{"compound": "SrAl2PbO6", "space_group": "P4/mmm", "system": "at 16 GPa", "method": "PW91", "calculated VBM–CBM gap [eV]": 0.0}
{"compound": "TaMoSn2S8", "space_group": "No. 25", "system": "-0.5% isotropic strain within the (010) plane", "method": "r2SCAN+D3(BJ)", "calculated VBM–CBM gap [eV]": 0.0}
{"compound": "PdTe2", "space_group": "P-3m1", "system": "at 6 GPa", "method": "DFT (PBE)", "calculated VBM–CBM gap [eV]": 0.0, "expt.": "PdTe2 (P-3m1) at ambient pressure: band gap = 0 eV (a metal, no gap)"}
{"compound": "W2TeO9", "space_group": "No. 65", "system": "[001]–[010] shear strain: +4.5%", "method": "PBE0@PBE", "calculated VBM–CBM gap [eV]": 2.9}
{"compound": "Rb3NbO8", "space_group": "No. 121", "system": "fixed K3NbO8 cell", "method": "DFT (PBEsol)", "calculated VBM–CBM gap [eV]": 2.8}
{"compound": "SrCaZrTiO6", "space_group": "I-4", "system": "-1% uniaxial strain along [100]", "method": "r2SCAN meta-GGA", "calculated VBM–CBM gap [eV]": 3.4}
{"compound": "Cd2ZnTe3", "space_group": "Cm", "method": "PW91", "calculated VBM–CBM gap [eV]": 0.6}
{"compound": "cubic NaTaO3", "space_group": "Pm-3m", "method": "HSE06@PBE", "calculated VBM–CBM gap [eV]": 4.0, "expt.": "NaTaO3 (perovskite): band gap = 4.0 eV (undoped photocatalyst)"}
{"compound": "Ge3Ga2Te6", "space_group": "No. 160", "method": "MS2", "calculated VBM–CBM gap [eV]": 0.0}
{"compound": "cubic ceric oxide", "system": "ε_[111] = +4.5%, uniaxial", "method": "HSE06 hybrid DFT", "calculated VBM–CBM gap [eV]": 3.4, "expt.": "unstrained CeO2 (fluorite, Fm-3m): band gap = 3.2 eV (single crystal, UV-visible absorption)"}
{"compound": "TaW", "space_group": "No. 38", "method": "DFT (PBE)", "calculated VBM–CBM gap [eV]": 0.0}
{"compound": "YGa2N3", "space_group": "No. 8", "system": "at p = 7.5 GPa", "method": "DFT (PBE)", "calculated VBM–CBM gap [eV]": 1.2}
{"compound": "gallium monophosphide", "method": "GW (G₀W₀@PBEsol)", "calculated VBM–CBM gap [eV]": 2.2, "expt.": "band gap = 2.25 eV (zincblende, indirect)"}
{"compound": "CdSiBi2", "space_group": "P-4m2", "method": "DFT-LDA", "calculated VBM–CBM gap [eV]": 0.0}
{"compound": "WMoS2Se2", "space_group": "No. 164", "system": "ε_[1-100] = -0.5%, uniaxial", "method": "HSE06@PBE", "calculated VBM–CBM gap [eV]": 0.9, "expt.": "WMoS2Se2 (alloy, P63/mmc): optical gap = 1.74 eV (nanostructure, UV-Vis absorbance)"}
{"compound": "Mg3Sb2As2P2", "space_group": "No. 35", "system": "ε_[010] = -0.5%, uniaxial", "method": "revTPSS", "calculated VBM–CBM gap [eV]": 0.0}
{"compound": "manganese nickel nitride", "space_group": "No. 115", "system": "+1.2% isotropic strain within the (001) plane", "method": "DFT (PBEsol)", "calculated VBM–CBM gap [eV]": 0.0}
{"compound": "ZrW2", "space_group": "No. 227", "system": "ε_[111] = +1.2%, uniaxial", "method": "PW91", "calculated VBM–CBM gap [eV]": 0.0, "expt.": "unstrained ZrW2 (Fd-3m): band gap = 0 eV (a metal, no gap)"}
{"compound": "ordered AlSe0.75S0.25", "space_group": "No. 156", "system": "+3% biaxial (0001) strain at constant perpendicular cell length", "method": "PBE0@PBE", "calculated VBM–CBM gap [eV]": 2.5}
{"compound": "KS3I", "space_group": "No. 160", "method": "DFT (PBEsol)", "calculated VBM–CBM gap [eV]": 0.0}
{"compound": "BaCaF2Cl2", "space_group": "No. 166", "method": "HSE06@PBE", "calculated VBM–CBM gap [eV]": 5.3}
{"compound": "Cu2Sb-type manganese aluminum germanide", "space_group": "No. 129", "system": "ε_[001] = -2%, uniaxial", "method": "DFT (PBEsol)", "calculated VBM–CBM gap [eV]": 0.0, "expt.": "unstrained MnAlGe (P4/nmm): band gap = 0 eV (metallic, no gap)"}
{"compound": "MgScTe2I", "space_group": "No. 119", "method": "GW (G₀W₀@PBE)", "calculated VBM–CBM gap [eV]": 2.0}
{"compound": "Pb2LaTaO6", "space_group": "No. 12", "method": "HSE06@PBE", "calculated VBM–CBM gap [eV]": 2.9}